Benchmark for C6H16CaN14O10 (P-1)

### Volume
| source | value | notes |
|---|---|---|
| r2SCAN+rVV10 | 10.09 Å³/atom | calculated |
| experiment | 10.54 Å³/atom | 116 K, diffraction |